crystal, symmetry, functional, V/N [A^3/atom], measured
K3Ag3P2, "R-3m, rhombohedral", r2SCAN meta-GGA, 26, -
L12 Pt3Pb, Pm-3m, r2SCAN meta-GGA, 17, volume = 16.71 Å³/atom (diffraction)
Al5AsO9, P-3, r2SCAN+rVV10, 10, -
RbCu2I3, "Cmcm, orthorhombic", r2SCAN+rVV10, 33, -